Ag$_2$GeS$_3$ (Cmc2$_1$, #36), biaxially strained by +2.4% in the (100) plane by GW (G0W0 from r²SCAN) -> calculated energy band gap 1.43 eV; vs experiment: Ag2GeS3 (Cmc21): optical gap 2.04 eV (extrapolated as for an indirect gap, at an unstated temperature, by diffuse reflectance, on a polycrystalline sample)
H$_6$SeSBr$_2$ (R3m, #160) by LDA -> calculated energy band gap 3.97 eV